DFT results

α-KBH4 (F-43m) was studied in r2SCAN, where its theoretical band gap equals 6.6 eV.
A two-dimensional (2D) nanosheet of ordered Bi2S0.5Se0.5Te2 (C2/m) (1 layer) was studied in r²SCAN+rVV10, where its theoretical band gap equals 1.2 eV.
Within RPBE, the (10-10) surface plane of CrMo3N4 (P-3m1) (12.2 Å film) (remark: doubtful) is found to have a theoretical band gap of 0.0 eV.
Within PBEsol, the (001) surface plane of C11b CuHf2 (22.3 Å film) is found to have a theoretical band gap of 0.0 eV.
Ge4S2SeTe (Cm) was studied in HSE06@PBE, where its theoretical band gap equals 1.2 eV.
A (100)-oriented film of BaSi (about 7 Å thick, with Ca for the outermost Ba) was studied in PBEsol, where its theoretical band gap equals 0.0 eV.
Within HSE06@PBE, Sb2SeTe2 (R3m) is found to have a theoretical band gap of 0.2 eV. In experiments on Sb2SeTe2 (alloy, R-3m), the band gap is 0.24 eV (300 K, infrared transmission).
Within PBE, Mg2Si (Fm-3m) is found to have a theoretical band gap of 0.3 eV. Measurements on it find a band gap of 0.77 eV (cubic).
Within r2SCAN, the (001) surface plane of WTi (P21/m) (15.4 Å film) is found to have a theoretical band gap of 0.0 eV.
Within HSE06, the (001) surface plane of orthorhombic InS (3.9 Å film) is found to have a theoretical band gap of 2.2 eV. As measured, bulk InS (β, orthorhombic, Pnnm) has a band gap of 2.07 eV (indirect).
thortveitite-type V2Cd2O7 was studied in r²SCANh, where its theoretical band gap equals 3.6 eV.
The (001) surface plane of α-cristobalite GeO2 (P41212) (5.4 Å film) was studied in PBE0@PBE, where its theoretical band gap equals 4.8 eV. Measurements on bulk GeO2 (rutile, P42/mnm) find a band gap of 4.68 eV.
A two-dimensional (2D) nanosheet of Fe2PBr (P4mm) (3 layers) was studied in PBE+rVV10L, where its theoretical band gap equals 0.0 eV.
ordered LuSe0.75S0.25 (Pm-3m) was studied in r2SCAN, where its theoretical band gap equals 0.0 eV.
Within PBEsol, the (11-20) surface of HgZnSSe (R3m) (6.1 Å film) is found to have a theoretical band gap of 1.3 eV.
Within r2SCAN, a two-dimensional (2D) nanosheet of alpha-SnO (3 layers) is found to have a theoretical band gap of 0.7 eV. Experimentally, SnO (P4/nmm) has an optical gap of 4.2 eV (nanostructure, 1 layer, electron energy-loss onset).
The (010) surface plane of GaIn2As2Sb (Imm2) (6.4 Å film) was studied in LDA, where its theoretical band gap equals 0.3 eV.
The (11-20) surface plane of In2CO (R3m) (7.4 Å film) was studied in PBE (remark: doubtful: the gap is so narrow that the bands may be crossed or inverted), where its theoretical band gap equals 0.1 eV.
Within SCAN, ordered Zn0.5Cd0.5S (P-4m2) is found to have a theoretical band gap of 1.9 eV.
Within r2SCAN, a (100) film of MnP (about 8 Å thick) is found to have a theoretical band gap of 0.0 eV.
The (11-20) surface plane of BiNaSSe (R3m) (6.1 Å film) was studied in AM05, where its theoretical band gap equals 0.7 eV.
Within r²SCAN+rVV10, the (110) surface of HfTiGe2Si2 (F222) (6.4 Å film) is found to have a theoretical band gap of 0.0 eV.
TiF2Cl2 (Cmmm) was studied in PBE+D3(BJ), where its theoretical band gap equals 1.3 eV.
In4PNAs2 (Pm) was studied in PBE, where its theoretical band gap equals 0.0 eV.